Experiment gives Co3Ti (Pm-3m) a = 3.614 Å (diffraction). PBEsol predicts that L12 Co3Ti (#221) has a lattice parameter along the a axis of 3.556 Å, a crystal density of 8.299 g/cm³, a mean nearest-neighbor separation of 2.514 Å, a shortest Ti–neighbor distance in the first coordination shell of 2.514 Å and a longest Ti–X distance (X = first-shell neighbor) of 2.514 Å.
r2SCAN gives tetragonal MoTiNb2 (#123) an atomic volume of 17.1 Å³/atom.
r2SCAN gives monoclinic NiMnZr8 (#12) (+0.75% [010] uniaxial strain) a lattice parameter along the a axis of 11.31 Å, a lattice constant b of 3.291 Å, a lattice parameter c of 11.01 Å, a crystal density of 6.838 g/cm³, a mean nearest-neighbor separation of 2.762 Å and a shortest Mn–neighbor distance in the first coordination shell of 2.683 Å.
LDA predicts that monoclinic ordered AuInS1.5Te0.5 (#5) (remark: doubtful) has a directionally averaged hole effective mass (harmonic mean) of 0.886 mₑ.
vdW-DF-C09 predicts that NiGe2 (C2/m) (+3% uniaxial strain along [100], other dimensions held) has a DOS within ~0.2 eV of EF of 0.351 states/eV per atom.
r2SCAN+D3(BJ) predicts that hexagonal FeN3O3Br (#186) (at 1 gigapascals) (remark: doubtful) has a directionally averaged hole effective mass (harmonic mean) of 3.007 mₑ.
HSE03+SOC predicts that monoclinic Ta2Zr4SiC4 (#12) has a calculated bandgap of 0.00 eV.
MACE-MPA-0 (machine-learned potential) gives Hf8Ru3Zn (P4/mmm) a softest optical mode frequency at q = 0 (negative if unstable) of 29.26 1/cm.
BEEF-vdW predicts that tetragonal VHfSb (#139) (biaxial ε∥ = +1%, (110) plane) has a DOS within ~0.2 eV of EF of 0.591 states/eV per atom, a total energy per atom referenced to zero strain of 3.752 meV/atom and an avg. in-plane stress (+ = tension) of 3.081 GPa.
PET-OMAD-S (machine-learned potential) predicts that trigonal TlGeTe3 (#162) (remark: doubtful: it includes the strain energy of another functional's geometry) has a formation enthalpy of 0.00 eV atom⁻¹.
TASK gives tetragonal Pb2CaS3 (#139) an electron effective mass of 0.26 mₑ.
r2SCAN gives PbHfSiO5 (C2/c) (-1.5% biaxial strain in the (100) plane) (remark: doubtful) an electron effective mass of 1.40 mₑ.
r2SCAN predicts that orthorhombic Bi3CoMn (#65) (under +1.8% shear between [001] and [010]) has a magnetic moment per atom of 0.88 μB per atom.
LDA gives orthorhombic ordered In0.5Ga0.5Se0.75S0.25 (#42) a calculated bandgap of 0.00 eV.
LDA gives cubic AuW2Se4 (#227) a calculated bandgap of 0.00 eV.
r2SCAN+rVV10 gives PtTaSe4 (C2/m) a DOS within ~0.2 eV of EF of 0.520 states/eV per atom.
HSEsol gives tetragonal LiAg2SbSe4 (#121) an atomic volume of 26.3 Å³/atom.
HSE06 gives Nb3Si5C6Ge2 (P3m1) (remark: doubtful: it includes the strain energy of another functional's geometry) a formation enthalpy of 0.08 eV atom⁻¹.
LDA predicts that hexagonal Co3CeB2 (#191) (remark: doubtful: it includes the strain energy of another functional's geometry) has a formation enthalpy of -0.56 eV atom⁻¹.
r2SCAN predicts that rhombohedral ordered CdS0.8Se0.2 (#160) (biaxial ε∥ = +1%, (0001) plane) has an atomic volume of 26.4 Å³/atom.
PBEsol+SOC predicts that Zr3NbTi2Ge4 (Amm2) (+1.6% biaxial strain in the (100) plane, other dimensions held) has a DOS within ~0.2 eV of EF of 0.860 states/eV per atom.
evGW0@PBEsol predicts that Ga3Al3Sb2PAs3 (Cm) (-3% uniaxial strain along [100]) has a calculated smallest direct gap of 1.623 eV.
Stillinger-Weber (force field) gives trigonal Zn6STe5 (#156) a softest optical mode frequency at q = 0 (negative if unstable) of 30.88 1/cm.
PBEsol gives Hf2CoIr2NiAl2 (P-4m2) a softest optical mode frequency at q = 0 (negative if unstable) of 88.22 1/cm.
When unstrained Li3N (P6/mmm) is measured, the band gap is 2.2 eV (300 K). r2SCAN gives α-Li3N (biaxial ε∥ = -2%, (0001) plane) a calculated bandgap of 1.52 eV.
MACE-MPA-0 (machine-learned potential) predicts that monoclinic ordered Mg0.2Cd0.4Zn0.4O (#5) has an energy difference ΔE with respect to the I-4m2 ordered configuration of -2.705 meV/atom.
PET-OMat-S (machine-learned potential) gives Be2CdZn2Se5 (I-4m2) a K0 of 59 GPa.
vdW-DF2 predicts that BaSr3Au4Sn4 (C2/m) has a DOS within ~0.4 eV of EF of 0.707 states/eV per atom.
Experimentally, MgGeO3 (phase not stated) has a refractive index of 1.741 (at 589 nm, least principal value). HSE06 predicts that CaIrO3-type MgGeO3 has a lowest photon energy hν with α ≥ 10 μm⁻¹ of 6.040 eV, an optical reflectivity at a wavelength of 589 nm of 8.830 %, a n at 589 nm of 1.846, an absorption index k at 589 nm of 0.000, a n at 193 nm of 2.086 and an absorption index k at 193 nm of 0.201.
r2SCAN gives tetragonal Rb2GeClBr5 (#107) (at the lattice parameters of Cs2GeClBr5) an electron effective mass of 0.48 mₑ.
PBEsol+SOC predicts that K2BaIrO4 (I-4m2) (-2% biaxial strain in the (001) plane) has a maximum spin magnetic moment on a single atom of 1.379 Bohr magnetons and a magnitude of the largest atomic orbital magnetic moment of 0.078 Bohr magnetons.
LDA predicts that monoclinic H4MnO2Cl2 (#12) (remark: not the ground state) has a maximum spin magnetic moment on a single atom of 4.331 Bohr magnetons.